First-principles data

With DFT-HSE06, we obtain for a (010) slab of RhCoCuAl3 (space group Amm2) (d_slab = 4.1 Å) a work function of 4.73 eV.
Calculations on Sn8Bi2AsP3 (space group Pm) with DFT-HSE06 (remark: doubtful: it includes the strain energy of another functional's geometry) yield an energy of mixing from Sn4BiP2 and Sn4BiAs2 in the R-3m structure of -0.426 meV/atom.
Calculations on a (010) slab of OsBiSe (space group P21/c) (d_slab = 6.4 Å) with rev-vdW-DF2 yield an ionization potential of 4.61 eV.
Calculations on Zr substituting for Hf (10-fold site) in HfNiSi (space group R-3m) (25% Zr) with DFT-HSE06 yield a computed widest gap near the Fermi level of 0.407 eV and a computed gap between filled and empty levels of 0.407 eV.
With r2SCAN+rVV10, we obtain for a neutral Rb monovacancy (5-fold site) in RbSO2H (space group C2/m) (supercell of 40 atoms) a computed widest gap near the Fermi level of 3.361 eV and a computed gap between filled and empty levels of 0.148 eV.
Calculations on a substitutional Al impurity at the Si site (site 2 of 2) in CaSi3 (space group I4/mmm) (1 of 48 replaced) with HSE12 yield a density of states within about 0.4 eV of the Fermi level of 0.263 states/eV per atom.
With DFT-HSE06, we obtain for MgTe (space group Fm-3m) an onset of strong absorption (10 per μm) of 3.184 eV, a reflectance at 589 nm of 25.12 %, a refractive index at 589 nm of 3.010, an extinction coefficient at 589 nm of 0.000, a refractive index at 193 nm of 2.045 and an extinction coefficient at 193 nm of 2.760.
Calculations on the (010) surface of InAlBP3 (space group Imm2) (3.7 Å film) with DFT (LDA) yield an electron affinity of 3.95 eV.
Calculations on Zr2Rh2Ag (space group P4/mbm) with DFT-PBEsol yield a lowest optical phonon at the zone centre (negative if imaginary) of -27.23 cm⁻¹.
With DFT (LDA), we obtain for a sheet of 1T-PdSe2 (space group P-3m1) (3 layers) a work function of 5.34 eV. Experimentally, PdSe2 (puckered pentagonal layered, Pbca) has a work function of 4.88 eV (film, 20 layers, Kelvin probe force microscopy).
With DFT-PBEsol, we obtain for a (11-20) slab of Zr2TiN (space group P63/mmc) (d_slab = 4.8 Å) a density of states within about 0.2 eV of the Fermi level of 1.260 states/eV per atom.
With DFT-r2SCAN, we obtain for a neutral Si vacancy (next to 2 Si and 2 Sn) in SnSi2Ge3 (space group Pmm2) (24-atom cell, from the pure elements) a formation energy of 2.40 eV.
With PET-OMAD-S (machine-learned potential), we obtain for SrCa8Bi6 (space group R-3) a bulk modulus of 28 GPa.
With MS1, we obtain for H substituting for O (site 5 of 5) in BaTiO3 (space group C2221) (1 in 18) a net spin moment of the cell of 0.942 μB and a largest spin moment on one atom of 0.375 μB.
Calculations on the (100) surface of Cu7GaSi2 (space group I4/mmm) (4.0 Å film) with DFT (LDA) yield a density of states within about 0.2 eV of the Fermi level of 0.316 states/eV per atom.
Calculations on a neutral Ba monovacancy in BaPdP (space group P-6m2) (supercell of 24 atoms) with WC (remark: doubtful) yield a density of states within about 0.4 eV of the Fermi level of 0.695 states/eV per atom.
With MS0, we obtain for La2ZnO4 (space group C2/m) (remark: doubtful: it includes the strain energy of another functional's geometry) a formation energy of -3.01 eV per atom.
Calculations on ordered Ga0.75Al0.25N (space group R3m) with SevenNet-l3i5 (machine-learned potential) yield a volume of 11.5 Å³ per atom.
With BLYP, we obtain for a neutral Ca antisite on the Sr site in Sr3Ca3As4P2 (space group P-62m) (vs. pure elements, 36 atoms/cell) (remark: doubtful: it includes the strain energy of another functional's geometry) a formation energy of -0.16 eV.
Calculations on a (100) slab of Na2TlPO4 (space group I-42m) (d_slab = 5.6 Å) with HISS+SOC yield an electron affinity of 2.14 eV.
With DFT-PBEsol, we obtain for a neutral Cl interstitial in Fr2TaSCl5 (space group I4mm) (vs. pure elements, 36 atoms/cell) (remark: doubtful) a formation energy of 1.75 eV.
With r2SCAN+D3(BJ)+SOC, we obtain for a neutral Zn antisite on the Ti site in HfTiZnGa (space group I-4m2) (supercell of 32 atoms) a density of states within about 0.4 eV of the Fermi level of 0.643 states/eV per atom.
With DFT-PBEsol, we obtain for a neutral F interstitial in AgHgF6 (space group P-1) (supercell of 32 atoms) a density of states within about 0.4 eV of the Fermi level of 0.227 states/eV per atom.
Calculations on the (001) surface of Ta2Mn (space group I4/mmm) (14.5 Å film) with DFT-HSE06 (remark: doubtful: it includes the strain energy of another functional's geometry) yield a surface energy of 3.43 J/m².